{"formula": "monoclinic AlIn2P2As", "sg": "Cm", "case": "pressurized to 1 GPa", "xc": "DD-RSH-CAM", "calculated bandgap energy [eV]": 1.75}
{"formula": "tetragonal CuSrSeF", "sg": "P4/nmm", "case": "-2% uniaxial strain parallel to [110]", "xc": "HISS", "calculated bandgap energy [eV]": 2.97, "observed": "CuSrSeF (P4/nmm): band gap = 2.8 eV (film, UV-vis-NIR optical transmission)"}
{"formula": "cubic AlTaTi2", "sg": "Fm-3m", "xc": "HSE06", "calculated bandgap energy [eV]": 0.00}
{"formula": "orthorhombic Au5Os", "sg": "Cmmm", "xc": "mBEEF", "calculated bandgap energy [eV]": 0.00}
{"formula": "cubic WVNb2", "sg": "Fm-3m", "xc": "HSE06", "calculated bandgap energy [eV]": 0.00}
{"formula": "GaP", "sg": "P42/mnm", "xc": "M11-L", "calculated bandgap energy [eV]": 1.42, "observed": "GaP (phase not stated): band gap = 2.26 eV (near room temperature)"}
{"formula": "tetragonal MgSrBa2", "sg": "P4/mmm", "case": "in the Ba2SrZn lattice", "xc": "HSE06", "calculated bandgap energy [eV]": 0.00}
{"formula": "Pt5S3Se5Te2", "sg": "P3m1", "case": "at 2 GPa", "xc": "BEEF-vdW", "calculated bandgap energy [eV]": 0.00}
{"formula": "orthorhombic CdMgSeS", "sg": "Pmm2", "case": "biaxial ε_∥ = -2.25%, (001) plane", "xc": "HSE03", "calculated bandgap energy [eV]": 1.31}
{"formula": "monoclinic NiC2N2SeS", "sg": "Cm", "case": "+3% uniaxial strain parallel to [010]", "xc": "rVV10", "calculated bandgap energy [eV]": 0.42}
{"formula": "α-N", "sg": "Pa-3", "case": "pressurized to 1.5 GPa", "xc": "DD-r²SCANH", "calculated bandgap energy [eV]": 13.83, "observed": "N2 (Pa-3): optical gap = 8.5 eV (film, 6 K, VUV absorption)"}
{"formula": "monoclinic La2YLuPSbBi2", "sg": "Pm", "xc": "HSE06", "calculated bandgap energy [eV]": 0.00}
{"formula": "orthorhombic Zn5HgTe6", "sg": "C222", "xc": "r²SCANh", "calculated bandgap energy [eV]": 1.80}
{"formula": "tetragonal Al2AgZr", "sg": "P4/mmm", "xc": "LDA (VWN)", "calculated bandgap energy [eV]": 0.00}
{"formula": "trigonal CdMg2O3", "sg": "P-3m1", "xc": "N12", "calculated bandgap energy [eV]": 2.19}
{"formula": "C15 V2Ta", "case": "-3% uniaxial strain parallel to [110]", "xc": "r²SCAN", "calculated bandgap energy [eV]": 0.00, "observed": "unstrained V2Ta (C-15, Fd-3m): band gap = 0 eV (a metal, no gap)"}
{"formula": "c-BP", "case": "-2.4% uniaxial strain parallel to [001]", "xc": "WC", "calculated bandgap energy [eV]": 0.79, "observed": "unstrained BP (zinc blende, F-43m): band gap = 2.0 eV"}
{"formula": "InNbF6", "sg": "Fm-3m", "xc": "DD-r²SCANH", "calculated bandgap energy [eV]": 6.69}
{"formula": "Fe3Ag3O4", "sg": "R-3m", "xc": "HSE06", "remark": "not the ground state", "calculated bandgap energy [eV]": 0.00}
{"formula": "LuCoIrGe2", "sg": "I-4m2", "xc": "WC", "calculated bandgap energy [eV]": 0.00}
{"formula": "orthorhombic Ir5Fe", "sg": "Cmmm", "case": "uniaxial [100] strain of +2.4%, laterally clamped", "xc": "PBEsol+DMFT", "calculated bandgap energy [eV]": 0.00}
{"formula": "monoclinic K2RbCsO4", "sg": "C2", "xc": "r²SCAN", "calculated bandgap energy [eV]": 2.65}
{"formula": "VWRhPt", "sg": "Pmmm", "xc": "BEEF-vdW", "calculated bandgap energy [eV]": 0.00}
{"formula": "orthorhombic Ti2CN", "sg": "Pmma", "xc": "HSEsol", "calculated bandgap energy [eV]": 0.00}